DFT results

GGA-PBEsol run on Ti3Al3Si2C4 (space group P-3m1) (remark: without LO-TO splitting) finished: highest optical phonon frequency at Γ = 713 cm^-1
r²SCAN run on ScIn3AlN5 (space group R3m), +1% uniaxial strain along [1-100] (remark: without LO-TO splitting) finished: highest optical phonon frequency at Γ = 744 cm^-1
HSE run on Sr4MgCdP2As2 (space group Pm) (remark: without LO-TO splitting) finished: highest optical phonon frequency at Γ = 325 cm^-1
r²SCAN run on YScAl2N4 (space group C2/m), +2.4% biaxial strain in the (010) plane, other dimensions held (remark: without LO-TO splitting) finished: highest optical phonon frequency at Γ = 662 cm^-1
PET-OMAD-S (machine-learned potential) run on Ta2NbRu (space group P4/mmm), -2.25% biaxial strain in the (100) plane, other dimensions held (remark: without LO-TO splitting) finished: highest optical phonon frequency at Γ = 263 cm^-1
GGA-PBEsol run on famatinite Cu3SbS4 (space group I-42m), -2% uniaxial strain along [100] (remark: without LO-TO splitting) finished: highest optical phonon frequency at Γ = 309 cm^-1; vs experiment: Cu3SbS4 (I-42m): highest zone-centre phonon = 344 cm⁻¹ (film, Raman)
r²SCAN run on PdAuIn2 (space group P-3m1) (remark: without LO-TO splitting) finished: highest optical phonon frequency at Γ = 191 cm^-1
PET-OMat-S (machine-learned potential) run on PdPt5 (space group C2/m) (remark: without LO-TO splitting) finished: highest optical phonon frequency at Γ = 194 cm^-1